| Compound | Space group | Functional | Computed band gap with spin-orbit coupling [eV] | measured |
|---|---|---|---|---|
| Y2Ir3Ge5 | Cmc21 | r2SCAN | 0.00 | Y2Ir3Ge5 (Ibam): band gap = 0 eV (a metal, no gap) |
| Hf2TiIr3 | Immm | r2SCAN | 0.00 | - |
| CaZn7O8 | P3m1 | HSE06 | 2.80 | - |
| Ir$_{2}$VTa | P4/mmm | r2SCAN | 0.00 | - |
| Sr3ZnSn3 | C2/m | r2SCAN | 0.00 | - |
| BaTa12S16 | Cm | r2SCAN | 0.00 | - |
| V$_{3}$Nb$_{2}$Cu$_{15}$S$_{20}$ | P$\bar{4}$2m | HSE06 | 2.04 | - |
| La$_{4}$SbTe$_{3}$ | I4/mmm | r²SCAN+rVV10 | 0.00 | - |
| Pd4InSb | Pnma | r2SCAN | 0.00 | - |
| Pt$_{3}$Rh$_{8}$ | C2/m | r2SCAN | 0.00 | - |
| Ca2Pd6BSb | R-3m | r2SCAN | 0.00 | - |
| Sr3RhAu | P21/c | r2SCAN | 0.00 | - |
| TlFrH | R$\bar{3}$m | HSE06 | 0.76 | - |
| CrTa$_{5}$ | C2/m | r2SCAN | 0.00 | - |
| BiY$_{3}$Sb$_{2}$ | P$\bar{3}$m1 | HSE06 | 0.00 | - |
| AlAu$_{2}$Y$_{3}$ | P4/mmm | r2SCAN | 0.00 | - |
| Au$_{2}$CuZr | Pmmn | r2SCAN | 0.00 | - |
| Fe$_{2}$ICl$_{6}$ | C2/c | r²SCAN+U+rVV10 | 0.00 | - |
| ordered Hf$_{0.5}$Zr$_{0.5}$Si | P2$_{1}$/m | r2SCAN | 0.00 | - |
| GaHgI | P3m1 | HSE06 | 0.00 | - |
| ordered BaMg$_{0.5}$Zn$_{0.5}$Sb$_{2}$ | I$\bar{4}$m2 | HSE06 | 0.00 | - |
| Bi$_{3}$Ga$_{4}$As | R3m | HSE06 | 0.00 | - |
| Mg6PdAu | I4/mmm | r2SCAN | 0.00 | - |
| ZnAuPd$_{14}$ | Amm2 | r2SCAN | 0.00 | - |
| BiSr | C2/m | r²SCAN+rVV10 | 0.00 | - |
| Pt$_{2}$Ni$_{3}$B$_{2}$ | C2/m | r2SCAN | 0.00 | - |
| RuSbTe | Pmn21 | HSE06 | 0.00 | RuSbTe (P21/c): band gap = 0.5 eV |
| Pd$_{8}$TeSe$_{2}$ | C2/m | HSE06 | 0.00 | - |
| SnNiLa | Pnma | r2SCAN | 0.00 | band gap = 0 eV (a metal, no gap) |
| GaAuTa$_{4}$C$_{2}$ | P$\bar{6}$m2 | r2SCAN | 0.00 | - |
| Bi$_{4}$Pd$_{4}$Zr$_{3}$ | Pm | r2SCAN | 0.00 | - |
| Ga$_{2}$AuAgBa | Imm2 | r2SCAN | 0.00 | - |